delafossite AgInO2 (R-3m), (11-20) surface, 8.2 Å film; vdW-DF-cx; calculated minimum direct band gap 0.509 eV; vs measured: bulk AgInO2 (3-layer polytype, R-3m): smallest direct gap = 3.0 eV (powder, diffuse reflectance)
GaY2N3 (P3m1), C substituting for N (next to 4 Y), 1 in 12; DFT (PBEsol); net spin magnetic moment per cell 1 μ_B; highest spin magnetic moment among all atomic sites 0.286 μ_B
TaW (Cmmm), (010) surface, 9.1 Å film; DFT (PBE); workfunction 4.76 eV
In4AlP5 (I-4), (100) surface, 13.9 Å film; PBE+D3(BJ); calculated minimum direct band gap 1.121 eV; vs measured: Al0.2In0.8P (P63mc): band gap = 1.8 eV (nanostructure, 300 K, broad cathodoluminescence peak assigned to the shell)
rutile MnF2, Cr on the Mn site, 1-in-8 replacement; DFT (PBEsol); net spin magnetic moment per cell 1 μ_B; highest spin magnetic moment among all atomic sites 4.518 μ_B
Al3N2As (Cm), Ge on the As site, 1-in-5 replacement; DFT (PBE); N(E) within ~0.4 eV of EF 0.085 states/eV per atom
RhPtPb4 (I422); DFT (LDA); N(E) within ~0.4 eV of EF 0.524 states/eV per atom
GaP, (110) slab, thickness ≈ 10 Å; DFT (PBEsol); unit-cell parameter a 3.843 Å; cell length b 5.435 Å; mean NN distance 2.335 Å; z_max − z_min of the atomic positions 8.105 Å
NbYO4 (P2/c), neutral Y antisite on the Nb site, 24 atoms/cell; PBE0; calculated largest eigenvalue gap in the neighborhood of the Fermi level 4.857 eV; calculated HOMO-LUMO gap 0.910 eV; vs measured: undoped NbYO4 (C2/c): band gap = 4.1 eV (powder, absorption edge and luminescence excitation)
MoTiSe4 (P-6m2); PBE+D3(BJ); mean atomic volume 20.3 Å^3/atom
ordered Rb0.5Na0.5F(110) surface (P4/mmm), 5.3 Å thick film; DFT (LDA); electron affinity χ 1.19 eV
D019 Co3Mo, Fe on the Co site, 1-in-18 replacement; DFT (PBE); energy of substitution 0.12 eV
CuAl3 (R-3m), (010) surface, 8.4 Å film; DFT (PBEsol); calculated band gap 0.00 eV
ZrCo6Ge6 (P6/mmm), (10-11) surface, 7.6 Å film; DFT (r2SCAN); workfunction 4.89 eV
VTiBe4 (F-43m); DFT (LDA); N(E) within ~0.4 eV of EF 0.881 states/eV per atom; spin polarization near EF -15.69 %; highest spin magnetic moment among all atomic sites 0.683 μ_B
Bi2O2Se(101) surface (I4/mmm), 7.5 Å thick film; DFT (PBE); electron affinity χ 3.04 eV
ordered WSe1.5Te0.5 (Pmn21), atomically thin sheet, 2-layer; DFT (LDA); hole conductivity effective mass (directional harmonic mean) 0.418 m0
rutile VO2; SevenNet-0 (machine-learned potential) (remark: doubtful: it relaxed to a cell whose proportions differ from the given one's by over 8%); mean atomic volume 10.3 Å^3/atom; vs measured: volume = 9.77 Å³/atom (diffraction)
LiSbSn2O6 (R3); LDA+U; mean atomic volume 12.2 Å^3/atom
GeSb2S2Te2 (R3m), neutral Sb self-interstitial, 28 atoms/cell; rev-vdW-DF2; largest displacement of a host atom 1.734 Å
ordered Mg0.5Zn0.5Te0.75Se0.25 (R3m); MACE-MPA-0 (machine-learned potential); formation enthalpy -0.72 eV/atom
β-cristobalite SiO2 (I-42d); DFT (PBEsol); mean atomic volume 15.2 Å^3/atom; vs measured: SiO2 (P3121): volume = 12.56 Å³/atom (diffraction)
Cu2O(111) surface (Pn-3m), 12.1 Å thick film; MACE-MPA-0 (machine-learned potential); surface formation energy 0.78 J/m2
Si2CN4(100) surface (Aea2), 11.0 Å thick film; DFT (PBEsol); surface formation energy 1.30 J/m2